PET-OMat-S (machine-learned potential) predicts that Ti3Pb (space group Cmcm) has an atomic volume of 18.7 Å³ per atom. MACE-MPA-0 (machine-learned potential) predicts that SnAg2Se2Te (space group Cmc2_1, No. 36) (at a pressure of 1 GPa) has an atomic volume of 29.8 Å³ per atom. r2SCAN+D3(BJ) predicts that C4H8N2O2Te (space group P-1, No. 2) has an atomic volume of 10.1 Å³ per atom. PET-OMat-S (machine-learned potential) gives BiNiPd6 (space group P4/mmm, No. 123) (uniaxially strained by +1% along [001]) an atomic volume of 16.0 Å³ per atom. r²SCAN gives Nb2Ti2Si3 (space group R-3m, No. 166) an atomic volume of 17.0 Å³ per atom. Measurements on unstrained MgTe (P63mc) find a volume of 32.42 Å³/atom (diffraction). GGA-PBEsol predicts that zinc-blende magnesium telluride (+1% (110) biaxial strain) has an atomic volume of 33.7 Å³ per atom. GGA-PBEsol predicts that CaSeF (space group C2/m) has an atomic volume of 20.8 Å³ per atom. In the lab, C4H8N2S2 (C2/c) shows a volume of 9.57 Å³/atom (273 K, diffraction). r2SCAN+D3(BJ) gives C4H8N2S2 (space group C2/c) an atomic volume of 9.3 Å³ per atom. GGA-PBEsol predicts that SnZnCdO4 (space group Pmma, No. 51) (uniaxially strained by -2% along [001]) has an atomic volume of 12.8 Å³ per atom. rVV10 predicts that MgMnSi (space group P4/nmm) has an atomic volume of 15.6 Å³ per atom. PET-OMAD-S (machine-learned potential) gives W4CrSc (space group Cm, No. 8) (at a pressure of 6 GPa) an atomic volume of 15.1 Å³ per atom. r²SCAN predicts that Ag3IrTa4 (space group Pmmm, No. 47) has an atomic volume of 16.8 Å³ per atom. PET-MAD-S 1.6 (machine-learned potential) gives AlBNAs (space group P3m1, No. 156) an atomic volume of 13.1 Å³ per atom. r²SCAN predicts that Al8P5As3 (space group Pm, No. 6) has an atomic volume of 21.4 Å³ per atom. rVV10 gives C2N2Te2Se (space group Pnma) (at 1 GPa) an atomic volume of 23.1 Å³ per atom. GGA-PBEsol gives Al2Nb5W (space group P-4m2, No. 115) an atomic volume of 16.7 Å³ per atom. vdW-DF-C09 gives PdNa2S2 (space group Cmc2_1, No. 36) an atomic volume of 19.6 Å³ per atom. SevenNet-l3i5 (machine-learned potential) predicts that IrCoNi2Si8 (space group R-3m) (at 6 GPa) has an atomic volume of 13.2 Å³ per atom. PET-OMAD-S (machine-learned potential) predicts that AlPtO4 (space group I4_1md, No. 109) has an atomic volume of 9.8 Å³ per atom. r²SCAN gives ZnMg4SSe4 (space group P1, No. 1) (uniaxially strained by -3% along [001]) an atomic volume of 24.5 Å³ per atom. r²SCAN predicts that Ni9Y2Mg (space group R3m, No. 160) (-1.5% (10-10) biaxial strain) (remark: doubtful) has an atomic volume of 13.4 Å³ per atom. Experiment gives CuCNS (Pbca) a volume of 16.53 Å³/atom (diffraction). HSE gives 3R-CuCNS an atomic volume of 18.0 Å³ per atom. HSE12 predicts that Cr2Ti2HfN5 (space group R3m, No. 160) (+1.6% (0001) biaxial strain) has an atomic volume of 9.8 Å³ per atom. Measurements on unstrained Li2O (Fm-3m) find a volume of 8.22 Å³/atom (diffraction). GGA-PBEsol gives anticotunnite lithia (-3% (100) biaxial strain) an atomic volume of 7.3 Å³ per atom.